DFT results

PBEsol predicts that Mg3HgO4 (space group P3m1) has a cell volume per atom of 13.1 Å3/atom.

r2SCAN gives Na4Cd2S2TeSe (space group Cm) a cell volume per atom of 25.1 Å3/atom.

PET-OMat-S (machine-learned potential) gives rhombohedral InAl₄N₂P₃ (space group No. 160) a cell volume per atom of 17.6 Å3/atom.

WC predicts that rhombohedral CsLaTl₂I₆ (space group No. 146) has a cell volume per atom of 48.5 Å3/atom.

HSE06 gives Mg2Cd5STe6 (space group R3m) (+1.2% biaxial strain in the (0001) plane) a cell volume per atom of 33.8 Å3/atom.

PBEsol gives trigonal NiPtSb₂ (space group No. 164) a cell volume per atom of 18.7 Å3/atom.

LDA gives monoclinic zinc tungstate a cell volume per atom of 10.6 Å3/atom. Experiment gives it a volume of 11.07 Å³/atom (293 K, diffraction).

PET-OMat-S (machine-learned potential) gives monoclinic CdCuVO₄ (space group No. 8) a cell volume per atom of 12.2 Å3/atom. Experiment gives CdCuVO4 (Cmcm) a volume of 12.72 Å³/atom (diffraction).

PBEsol gives trigonal Co₂Ni (space group No. 164) a cell volume per atom of 10.4 Å3/atom.

PBEsol predicts that orthorhombic InBP₂ (space group No. 26) has a cell volume per atom of 17.4 Å3/atom.

PET-MAD-S 1.6 (machine-learned potential) gives CdZn3W4O16 (space group P2) (+1% biaxial strain in the (100) plane) a cell volume per atom of 11.5 Å3/atom.

Stillinger-Weber (force field) gives orthorhombic Hg₃ZnSeSTe₂ (space group No. 38) a cell volume per atom of 28.5 Å3/atom.

HSE06 predicts that trigonal TlGeSbI₆ (space group No. 149) has a cell volume per atom of 44.5 Å3/atom.

PBEsol predicts that Fr4Ag3AuS4 (space group C2/m) has a cell volume per atom of 34.3 Å3/atom.

r2SCAN+D3(BJ)-ATM predicts that tetragonal Li₄OCl₂ (space group No. 139) has a cell volume per atom of 12.9 Å3/atom.

r2SCAN predicts that LaCu2Si (space group R-3m) has a cell volume per atom of 18.5 Å3/atom.

AM05 gives trigonal LiTlZrF₆ (space group No. 149) (-3% biaxial strain in the (0001) plane) a cell volume per atom of 17.1 Å3/atom.

GFN1-xTB (tight binding) gives rhombohedral Ge₃Sn₆C (space group No. 160) a cell volume per atom of 25.9 Å3/atom.

HSE06 predicts that ottemannite (tin sesquisulfide) (+1.5% uniaxial strain along [010]) has a cell volume per atom of 25.3 Å3/atom. Experimentally, unstrained Sn2S3 (Pnma) has a volume of 23.28 Å³/atom (diffraction).

SG4 gives LiSrP (space group P-6m2) (-1.2% biaxial strain in the (11-20) plane) a cell volume per atom of 21.4 Å3/atom.

HSE06 predicts that rhombohedral FrKI₂ (space group No. 166) has a cell volume per atom of 53.8 Å3/atom.

PET-OMAD-S (machine-learned potential) predicts that BeCd2SeTe2 (space group P3m1) has a cell volume per atom of 28.2 Å3/atom.

PBEsol gives rhombohedral Sc₂SnTe (space group No. 160) a cell volume per atom of 25.0 Å3/atom.

AM05 gives rhombohedral Mg₂TiGeO₆ (space group No. 146) a cell volume per atom of 10.2 Å3/atom.

PBEsol predicts that tetragonal AuInSn₂ (space group No. 123) has a cell volume per atom of 23.7 Å3/atom.

MACE-MPA-0 (machine-learned potential) predicts that D03 triiron aluminide has a cell volume per atom of 12.1 Å3/atom.

HSE12 predicts that cubic Pd₃Zn (space group No. 221) (-1.5% biaxial strain in the (001) plane) has a cell volume per atom of 14.7 Å3/atom.

SevenNet-0 (machine-learned potential) predicts that rhombohedral SrAg₂Ga (space group No. 166) (-0.8% uniaxial strain along [1-100]) has a cell volume per atom of 25.0 Å3/atom.

r2SCAN gives orthorhombic Pt₂Rh₃Au₄ (space group No. 42) a cell volume per atom of 15.8 Å3/atom.

PET-MAD-S 1.6 (machine-learned potential) gives orthorhombic Pd₉AlIn₂ (space group No. 71) (+2.4% biaxial strain in the (001) plane) a cell volume per atom of 15.8 Å3/atom.

SevenNet-l3i5 (machine-learned potential) gives Al3GaN2PAs (space group Cm) a cell volume per atom of 15.6 Å3/atom.

PBEsol gives rhombohedral Ba₂CdTeO₆ (space group No. 148) (+1.2% biaxial strain in the (0001) plane) a cell volume per atom of 14.7 Å3/atom.